Computed values

According to r²SCAN, Ba2TeO5 (space group C2/c) has an average volume per atom of 16.0 Å³ per atom.

At the r²SCAN level, Au3NbTe4 (space group Fmm2) shows an average volume per atom of 30.1 Å³ per atom.

According to GGA-PBE, AlCu4Zr (space group F-43m, #216) has an average volume per atom of 14.2 Å³ per atom.

At the r²SCAN level, Cs2MoO2F4 (space group Cm) shows an average volume per atom of 19.0 Å³ per atom.

At the r²SCAN level, Cu2ZnGeO4 (space group Pc) shows an average volume per atom of 11.8 Å³ per atom.

According to r²SCAN, N2SnZr (space group R-3m, #166) has an average volume per atom of 14.2 Å³ per atom.

According to r2SCAN+rVV10, MgMoO4 (space group Cmcm) has an average volume per atom of 12.8 Å³ per atom. In the lab, MgMoO4 (C2/m) shows a volume of 13.23 Å³/atom (293 K, diffraction).

At the r²SCAN level, GaNiSi (space group F-43m, #216) shows an average volume per atom of 13.8 Å³ per atom.